DFT results

When Ru2FeSn (Fm-3m) is measured, the ordered moment is 3.16 μB (for Fe, 15 K, neutron powder diffraction) and the saturation moment per atom is 0.825 μB (Heusler, 77 K, in a field of 7 kOe). We ran r2SCAN on Ru2FeSn (Fm-3m) and found that its largest atomic moment is 3.35 μB, its magnetisation is 0.86 T and its size of the spin polarisation at Fermi level is 8 %. We ran r2SCAN+rVV10 on the (0001) surface of Al2S3 (R-3c) and found that its surface energy is 0.47 J/m². We ran r2SCAN on LiTi4N5 (I4/m) (spin-orbit: if heavy) and found that its resistivity at 300 K of a square wire 8 nm wide in r2SCAN, with any correction for spin-orbit coupling is 29.9 μΩ cm and its product of density and phonon-limited resistivity at 300 K is 143.1 μΩ cm g/cm³. We ran r2SCAN+U on In3MoO7 (P21) and found that its bulk modulus is 160 GPa. When Ti3GeO8 (Immm) is calculated with HSE06, the volume is 10.1 Å³ per atom. We ran r2SCAN+rVV10 on ordered ZnTe<sub>0.5</sub>Se<sub>0.5</sub> (P-4m2) and found that its bulk modulus is 59 GPa. Experiment gives SnNb2O6 (C2/c) an optical gap of 2.33 eV (roughly, with about 2.45 eV in most powders from a flux, at an unstated temperature, by diffuse reflectance). When foordite (tin niobate) is calculated with DD-r2SCANH with spin-orbit coupling, the calculated band gap is 2.77 eV. Measurements on GaAsO4 (P3121) find a density of 4.2 g/cm³ (hexagonal). When alpha-quartz-type GaAsO4 (P3121) is calculated with r2SCAN, the density is 4.19 g/cm³, the energy above competing phases is -56 meV/atom and the cohesive energy is 4.45 eV/atom. When a (010) slab of silicon(II) sulfide (SiS) (Cmc2<sub>1</sub>) is calculated with r2SCAN+D4, the surface energy is 0.11 J/m². When Be<sub>4</sub>Ru (112) (Cmcm) is calculated with PBEsol, the work function is 4.90 eV. We ran r2SCAN+rVV10 on AsInTeZn (01-12) (R3m) (remark: may be polar) and found that its surface energy is 0.76 J/m². We ran Boltzmann equation in r2SCAN+rVV10 on CaGd<sub>2</sub>Te<sub>4</sub> (C2/m) (temperature: 300) (remark: without scattering by spins) and found that its mean lattice thermal conductivity in r2SCAN with dispersion forces at 300 K is 2.86 W/(m K), its lattice thermal conductivity in its worst direction at 300 K by the Boltzmann equation in r2SCAN is 1.93 W/(m K) and its ratio of the best direction's lattice thermal conductivity to the worst's at 300 K by the Boltzmann equation in r2SCAN is 2.08.